DFT (PBEsol) predicts that Sn₃Pb₃STe₅ [Cm, monoclinic] (biaxial ε∥ = -2.4%, (001) plane) has an average volume per atom of 29.8 Å3/atom.
PBE0@PBE predicts that Li₄NCl [R3̄m, rhombohedral] (biaxial ε∥ = +3%, (101̄0) plane) has a calculated Eg^dir of 3.570 eV.
evGW0@PBEsol predicts that SnBrI [Pnma] (+1.5% biaxial strain in the (001) plane) has a calculated bandgap energy of 3.37 eV.
rev-vdW-DF2 predicts that V₂Sn₃S₆Se₄ [P3m1, trigonal] (+3% axial strain in the [112̄0] direction) (remark: doubtful: the cells may differ in a second way, such as a distortion that only some of them made, so their differences needn't come from the stated change) has a N(E) within ~0.4 eV of EF of 0.425 states/eV per atom.
r2SCAN meta-GGA predicts that PbGe₂Si₅ [Pmm2, orthorhombic] has a formation energy of 0.16 eV/atom.
PET-OMat-S (machine-learned potential) gives CuAl [Cmcm] an average volume per atom of 13.7 Å3/atom. In experiments on CuAl (C2/m), the volume is 14.03 Å³/atom (diffraction).
DFT-LDA predicts that Tl2LiAlH6 [Fm-3m] has a formation energy of -0.04 eV/atom.
r²SCAN-L predicts that La2Pd4Pt2Al [C2/m] (+3.6% uniaxial strain along [001], other dimensions held) has a N(E) within ~0.2 eV of EF of 0.398 states/eV per atom.